{"formula": "macedonite (lead titanate)", "case": "(001) biaxial strain, ε = -2%", "lab value": "unstrained PbTiO3 (P4mm): volume 12.66 Å³/atom (90 K, diffraction)", "xc": "GGA-PBEsol", "volume [Å³/atom]": 13.0}